Q: What does Stillinger-Weber (force field) give for ordered HgS₀.₅Te₀.₃₇₅Se₀.₁₂₅ (P3m1)?
A: The Hill-averaged shear modulus G_H is 17.31 GPa, the Hill Young's modulus E_H is 46.88 GPa, the stiffness matrix element C11 is 74.91 GPa, the stiffness matrix element C12 is 43.01 GPa, the stiffness matrix element C13 is 40.04 GPa and the stiffness matrix element C33 is 85.43 GPa.

Task: estimate the DFT-PBEsol result for the Ir-Co compound IrCo (R3̄m).
Answer: electronic density of states near the Fermi level (within about 0.2 eV) 1.371 states/eV per atom, mean carrier speed at the Fermi energy 4.056 10⁵ m/s, degree of spin polarisation around E_F -6.46 %, largest atomic spin magnetic moment 1.285 μB, ħω_p (directional average) 7.888 eV and in-plane Drude plasma frequency 8.074 eV

Q: What does HSE06@PBE give for ZrSi₃O₈ (P3) (+1.6% uniaxial strain along [0001], other dimensions held)?
A: The calculated band gap is 6.71 eV.

Q: What does HSE03 give for TiSi₂O₆ (C222)?
A: The calculated band gap is 5.77 eV.

Task: estimate the SevenNet-l3i5 (machine-learned potential) result for ordered PbZr₀.₅Ti₀.₅O₃ (P4mm).
Answer: volume 14.4 Å³/atom

Task: estimate the DFT-PBE result for SrCdPCl (Pmm2).
Answer: Hill-averaged shear modulus G_H 10.40 GPa, Hill Young's modulus E_H 28.19 GPa, Hill-averaged Poisson ratio 0.356, longitudinal wave speed c_L in a polycrystal 3.381 km/s, polycrystalline transverse sound velocity 1.601 km/s and Debye characteristic temperature from elastic data 178.2 K

Q: What does DFT-PBEsol give for Sr₂SnS₄ (strontium tin sulfide) (Ama2) (+2.4% biaxial strain in the (010) plane)?
A: The unit-cell edge length a is 10.19 angstrom, the b is 10.06 angstrom, the unit-cell edge length c is 7.382 angstrom, the mass density is 3.709 g/cc, the nearest-neighbor distance averaged over all atoms is 2.561 angstrom and the shortest S–X distance (X in the first shell) is 2.406 angstrom.
Experimentally, Sr2SnS4 (Ama2) has a = 9.977, b = 10.311, c = 7.243 Å (powder X-ray diffraction, on the paper's own axes). Experimentally, unstrained Sr2SnS4 (orthorhombic) has a density of 3.66 g/cm³ (alternative orthorhombic cell, X-ray density).

Task: estimate the DFT-PBE result for lead nickel tungstate (I4/m) (remark: doubtful).
Answer: m_e* 0.73 m₀

Task: estimate the PET-OMat-S+D3(BJ) (machine-learned potential) result for ordered Hf₀.₅Zr₀.₅SSe (P3̄m1).
Answer: ΔH_f -1.52 eV per atom

Task: estimate the DFT (LDA) result for ordered Sn₀.₅Ge₀.₅O₂ (Cmmm) (+1% biaxial strain in the (001) plane).
Answer: calculated direct band gap 1.119 eV

Task: estimate the PBEsol+U result for dipotassium manganese tetrafluoride (I4/mmm) (+0.75% uniaxial strain along [110]).
Answer: net magnetization 0.00 μB/atom

Q: What does DFT (r2SCAN) give for Ca₄CI₄ (I4/mmm) (at 1.5 GPa)?
A: The volume is 28.7 Å³/atom.

Task: estimate the DFT-PBE result for ScGaTa2O8 (Imm2) (at 10 GPa).
Answer: longest Ta–X distance (X = first-shell neighbor) 2.059 angstrom and volumetric change -4.493 %

Task: estimate the MACE-MPA-0 (machine-learned potential) result for KCu₄Se₃ (potassium copper selenide) (P4/mmm).
Answer: ΔH_f -0.37 eV per atom

Task: estimate the HSEsol result for NaH₆TeO₆F (R3).
Answer: calculated band gap 5.19 eV

Task: estimate the GW (G0W0 from PBE) result for ordered Cd₀.₅Hg₀.₅S (P4̄m2).
Answer: calculated direct band gap 0.725 eV

Q: What does DFT-PBEsol give for corundum-type dimanganese trioxide (remark: not the ground state)?
A: The ΔH_f is -1.66 eV per atom.
When Mn2O3 (cubic, Ia-3) is measured, the formation enthalpy is -958 kJ/mol (298 K).

Q: What does DFT-PBEsol give for ordered HgSe₀.₅Te₀.₅ (P3m1) (remark: without LO-TO splitting)?
A: The highest optical phonon frequency at Γ is 161 cm^-1.

Q: What does DFT-PBE give for Si₃Ge₂Sn (P3m1) (-0.5% uniaxial strain along [0001])?
A: The unit-cell edge length a is 4.067 angstrom, the unit-cell edge length c is 9.974 angstrom, the mass density is 4.047 g/cc, the nearest-neighbor distance averaged over all atoms is 2.451 angstrom, the shortest Ge–X distance (X in the first shell) is 2.405 angstrom and the longest Ge–X distance (X = first-shell neighbor) is 2.572 angstrom.

Task: estimate the PBE0 result for Cd2SSe (P3m1) (-3.6% biaxial strain in the (0001) plane, other dimensions held).
Answer: calculated direct band gap 2.168 eV

Q: What does DFT (LDA) give for hexagonal boron nitride (at 2 GPa)?
A: The volume is 8.3 Å³/atom.
Experiment gives BN (P63/mmc) at ambient pressure a volume of 9.04 Å³/atom (diffraction).

Q: What does DFT (LDA) give for Co2NiCu (P-6m2)?
A: The net magnetization is 0.97 μB/atom.

Task: estimate the DFT-PBEsol result for Sc2YGaSiO8 (Cm).
Answer: mass density 4.442 g/cc, nearest-neighbor distance averaged over all atoms 1.915 angstrom, unit-cell edge length a 12.58 angstrom, b 3.050 angstrom, unit-cell edge length c 9.721 angstrom and ∠(a, c) of the conventional cell 125.8 deg

Task: estimate the DFT-PBE result for Li₂PbO₂ (lithium lead oxide) (C2/c).
Answer: m_e* 0.61 m₀